Computed values

Within PBEsol, HfZr2N3 (space group Cm, monoclinic) (+2.4% uniaxial strain along [001]) is found to have a mean atomic volume of 11.8 A^3/atom.

zirconium silicon telluride (ZrSiTe) (space group P4/nmm, tetragonal) was studied in PBEsol, where its mean atomic volume equals 20.8 A^3/atom. When it is measured, the volume is 21.66 Å³/atom (295 K, diffraction).

Within PET-OMat-S+D3(BJ) (machine-learned potential), B1 yttrium nitride (+1.6% uniaxial strain along [110]) (remark: without LO-TO splitting) is found to have a highest Γ-point phonon frequency of 210 cm⁻¹.

Ta4VC5 (space group C2/m, monoclinic) (at 6 GPa) was studied in r2SCAN, where its lattice constant a equals 10.32 Å, its unit-cell edge length b equals 3.106 Å, its lattice parameter c equals 7.610 Å, its ρ_calc equals 13.05 g/cm³, its mean nearest-neighbour distance equals 2.155 Å and its shortest V nearest-neighbour distance equals 2.171 Å.

Within PET-OMat-S (machine-learned potential), CsCl-type cesium iodide (space group Pm-3m, cubic) (remark: without LO-TO splitting) is found to have a highest Γ-point phonon frequency of 45 cm⁻¹. When it is measured, the highest zone-centre phonon is 63.7 cm⁻¹ (give or take 1.7).

Within PBE, Mg2SnSiO6 (space group Cm, monoclinic) (on the lattice of Mg2SiGeO6) is found to have a conduction-band effective mass of 0.38 m0.

Within SevenNet-0 (machine-learned potential), HfVO4 (space group R-3m, rhombohedral) is found to have a VRH shear modulus G of 82.38 GPa, a polycrystalline Young's modulus (Hill) of 223.2 GPa, a c11 of 361.9 GPa, a c12 of 198.3 GPa, a c13 of 207.5 GPa and a c33 of 350.3 GPa.

Within PET-OMAD-S (machine-learned potential), SiGe2P4 (space group P21/m) (remark: without LO-TO splitting) is found to have a highest Γ-point phonon frequency of 493 cm⁻¹.

Within PBE, titanium nitride (TiN) (space group Fm-3m, cubic) (on the lattice of HfN) is found to have a mean nearest-neighbour distance of 2.267 Å and a mean bond length between the Ti site and its 6 nearest neighbours of 2.267 Å.

Within PBE, TiWO5 (space group I4mm) is found to have a heat of formation of -2.45 eV/atom.

RhCo4Ni (space group Cm, monoclinic) (+3% biaxial strain in the (001) plane) was studied in PW91, where its magnetic moment equals 1.40 μB per atom.

perovskite gadolinium scandate (+1.6% uniaxial strain along [010]) was studied in PBEsol, where its mean atomic volume equals 12.4 A^3/atom. In the lab, unstrained GdScO3 (Pnma) shows a volume of 12.47 Å³/atom (diffraction).

TaMoW2 (space group F-43m, cubic) was studied in r2SCAN, where its average DOS within approximately ±0.2 eV of the Fermi level equals 0.411 states/eV per atom and its Fermi velocity averaged over the Fermi surface equals 7.583 10⁵ m/s.

BePb2S2Se (space group P3m1, trigonal) was studied in GLLB-SC, where its directional harmonic mean hole mass ⟨1/mh*⟩⁻¹ equals 0.678 m0.

Within HSE06@PBE, GeSiO4 (space group P21/c) (+1% uniaxial strain along [010], other dimensions held) is found to have a theoretical direct gap Eg,dir of 4.844 eV.

GaBiO4 (space group P3_121, trigonal) (-3% biaxial strain in the (0001) plane) was studied in r2SCAN (remark: doubtful), where its directional harmonic mean hole mass ⟨1/mh*⟩⁻¹ equals 2.038 m0.